First-principles data

CaGeF6 in Fm-3m, #225 by TM => volume 16.7 Å³/atom
RbNa2NbO4 in I-42m, #121 by r2SCAN meta-GGA => volume 16.8 Å³/atom
Pb3Zn2STe4 in Cm, #8 by PET-MAD-S 1.6 (machine-learned potential) => volume 35.4 Å³/atom
ScBiSb2Te6 in R3m, #160 by DFT-LDA => volume 31.0 Å³/atom
InSiP in R3m by DFT (PBEsol) => volume 23.4 Å³/atom
CaTe in Pmmn, #59 by r2SCAN meta-GGA => volume 47.2 Å³/atom [observed: CaTe (Fm-3m): volume = 31.93 Å³/atom (diffraction)]
NbMoCN in R3m by TM => volume 10.7 Å³/atom
CaCu2S2 in P-3m1, #164 by DFT (PBEsol) => volume 16.5 Å³/atom
BaCu4As2 in Cmmm, #65, +1.2% equibiaxial strain in (100) by HSE06 hybrid DFT => volume 19.3 Å³/atom [observed: unstrained BaCu4As2 (R-3m): volume = 18.09 Å³/atom (diffraction)]
WNi3Zn2 in P4/mmm, #123 by mBEEF => volume 12.0 Å³/atom
Ag2GeS2Te in Cmc2_1, #36 by HSE06 hybrid DFT => volume 25.5 Å³/atom
VH in Cccm by r2SCAN-L => volume 7.9 Å³/atom
In3Ga2P4As in Imm2, #44, -1% equibiaxial strain in (001) by r2SCAN meta-GGA => volume 23.7 Å³/atom
SrNiAuCd in R3m, #160, +3% equibiaxial strain in (11-20) by SevenNet-l3i5 (machine-learned potential) => volume 24.8 Å³/atom
Mg2C3 in C2/m, #12, +1.5% equibiaxial strain in (100) by r2SCAN meta-GGA => volume 11.0 Å³/atom
GaAl2BAs4 in R3m by GFN1-xTB (tight binding) => volume 20.1 Å³/atom
NaInO2 in R-3m, #166 by PBEsol+D3 => volume 12.3 Å³/atom
AlB2N3 in I-4m2, #119, at 12 GPa by PET-MAD-S 1.6 (machine-learned potential) => volume 7.0 Å³/atom
VSi in P2_13, #198 by DFT-LDA => volume 12.7 Å³/atom
HfVGe2 in Imm2, #44 by HSE03 (remark: doubtful: it relaxed to a cell whose proportions differ from the given one's by over 8%) => volume 17.7 Å³/atom
Ca2LaNbO6 in C2/m, #12 by SevenNet-l3i5+D3(BJ) (machine-learned potential) => volume 14.3 Å³/atom
CrMoSi3C5 in R3m, #160 by HSE06 hybrid DFT => volume 11.0 Å³/atom
Cd4SnGeO8 in C2/m, #12, +1% equibiaxial strain in (010) by MACE-MPA-0 (machine-learned potential) => volume 14.0 Å³/atom
KMgAuSe2 in P2/c, #13 by SevenNet-l3i5 (machine-learned potential) => volume 28.9 Å³/atom